First-principles data

rhombohedral MgMn$_{2}$SiO$_{6}$ in R3
functional: DFT (PBEsol)
remark: not the ground state
ΔE$_{f}$: -2.24 eV atom⁻¹

tetragonal TiIr in P4/mmm
functional: HSEsol
atomic volume: 14.4 A^3/atom
experiment: volume = 15.21 Å³/atom (diffraction)

Pd2AuAl in P4/mmm
functional: RPA@r²SCAN
ΔE$_{f}$: -0.65 eV atom⁻¹

rhombohedral PbSrPBr in R3m
functional: DFT-LDA
atomic volume: 28.9 A^3/atom

VCr in Imma
functional: r2SCAN meta-GGA
calculated VBM–CBM gap: 0.00 eV

monoclinic SnMoSe$_{3}$Te in Pm
functional: SevenNet-0 (machine-learned potential)
remark: doubtful: it includes the strain energy of another functional's geometry
ΔE$_{f}$: -0.36 eV atom⁻¹

tetragonal ZrGe$_{2}$ in I4/mmm
functional: PET-OMAD-S (machine-learned potential)
total energy with respect to the P6222 structure: 170.7 meV per atom

tetragonal RuNi$_{3}$Cu$_{4}$ in P$\bar{4}$m2
functional: r2SCAN meta-GGA
remark: doubtful
atomic volume: 11.5 A^3/atom

trigonal BeCdHgSe$_{3}$ in P3m1
functional: HSE06 hybrid DFT
atomic volume: 25.0 A^3/atom

monoclinic Cd$_{8}$SeS$_{3}$Te$_{4}$ in Pm, external pressure of 4 GPa
functional: HSE06 hybrid DFT
largest S–ligand distance in the first coordination shell: 2.570 Å
volume change: -7.055 %

monoclinic Hg$_{8}$Te$_{3}$Se$_{5}$ in Cm
functional: r²SCAN+rVV10
atomic volume: 30.4 A^3/atom

orthorhombic PuSi$_{2}$ in Cmmm
functional: DFT (PBEsol)
remark: doubtful: the average over energy may be far from the value at the Fermi level itself, and can even change the other way
density of electronic states g(E) within roughly 0.4 eV on either side of the Fermi level: 1.704 states/eV per atom

SnNb2O6 in C2/c
functional: mBEEF
strong-absorption onset (α = 10 μm⁻¹): 2.601 eV
optical reflectance for 589 nm light: 22.93 %
refractive index n (λ = 589 nm): 2.837
imaginary part of the refractive index at 589 nm: 0.044
refractive index n (λ = 193 nm): 1.933
imaginary part of the refractive index at 193 nm: 1.621

wurtzite BP
functional: DFT (PBEsol)
hole conductivity effective mass (directional harmonic mean): 0.361 m_0

tetragonal Ir$_{3}$Al in I4/mcm
functional: LAK
atomic volume: 14.4 A^3/atom

rhombohedral TaNb$_{2}$W$_{4}$Ti in R$\bar{3}$m
functional: r2SCAN meta-GGA
K$_{0}$: 233 GPa

Pt2Zr2MoWS12 in C2
functional: r²SCAN+rVV10
largest local spin magnetic moment μ$_{spin}$: 1.871 μ_B

Sc2Mn4SiGeC2 in Amm2
functional: PET-OMat-S (machine-learned potential)
atomic volume: 13.0 A^3/atom

orthorhombic Cd$_{3}$ZnO$_{4}$ in Cmmm
functional: r2SCAN meta-GGA
D$_{calc}$: 7.822 g/cc
⟨d$_{NN}$⟩: 2.228 Å
cell parameter a: 6.552 Å
b-axis lattice constant: 9.201 Å
c-axis lattice parameter: 3.286 Å
avg. NN distance at the Zn site (6 neighbors): 2.225 Å

hexagonal Ti$_{4}$GaSiC$_{2}$ in P$\bar{6}$m2, keeping the Ti$_{4}$CdSiC$_{2}$ lattice
functional: r²SCAN+SOC
density of electronic states g(E) within roughly 0.2 eV on either side of the Fermi level: 0.384 states/eV per atom

tetragonal Ba$_{2}$SrSn$_{2}$O$_{7}$ in I4/mmm
functional: SevenNet-l3i5 (machine-learned potential)
ΔE$_{f}$: -2.28 eV atom⁻¹

trigonal In$_{2}$ScN$_{3}$ in P3m1
functional: rSCAN
atomic volume: 15.2 A^3/atom

rhombohedral CdGeCl$_{6}$ in R$\bar{3}$
functional: optB88-vdW
atomic volume: 23.4 A^3/atom

tetragonal Ti$_{4}$CuAl in P4/mmm, (110) plane strained biaxially by +1.5%, remaining dimensions unchanged
functional: r2SCAN meta-GGA
⟨d$_{NN}$⟩: 2.781 Å
shortest Al–X distance (X in the first shell): 2.862 Å
largest Al–ligand distance in the first coordination shell: 2.941 Å

orthorhombic Sr$_{3}$C in Cmme, external pressure of 1.5 GPa
functional: CHGNet 0.3.0 (machine-learned potential)
atomic volume: 32.7 A^3/atom

hexagonal Nb$_{4}$Li$_{3}$ in P6/mmm
functional: HSE06 hybrid DFT
calculated VBM–CBM gap: 0.00 eV

C6H10S2 in P21/c, +0.75% biaxial strain in the (001) plane
functional: rVV10
remark: doubtful
effective mass of electrons: 0.82 m_0

orthorhombic Al$_{4}$PAs$_{3}$ in Amm2
functional: GFN1-xTB (tight binding)
atomic volume: 21.5 A^3/atom

tetragonal LiSr$_{4}$TaNb$_{2}$O$_{12}$ in I4/mmm
functional: HSE06 hybrid DFT
calculated smallest valence-to-conduction band gap at the same k-point: 4.252 eV

orthorhombic TaNbBiO$_{7}$F in Amm2
functional: rMS-RPBEl
ΔE$_{f}$: -1.92 eV atom⁻¹

trigonal HfTiS$_{2}$Se$_{2}$ in P$\bar{3}$m1
functional: rev-vdW-DF2
atomic volume: 21.6 A^3/atom

orthorhombic AlNb$_{2}$Mo in Immm
functional: MACE-MPA-0 (machine-learned potential)
Hill-averaged shear modulus G$_{H}$: 62.31 GPa
Hill-averaged Young's modulus: 166.3 GPa
polycrystalline Poisson's ratio ν (Hill average): 0.335
longitudinal sound velocity v$_{l}$ (polycrystalline): 5.740 km/s
v$_{t}$ (polycrystal): 2.860 km/s
Debye temperature from elastic wave velocities: 372.9 K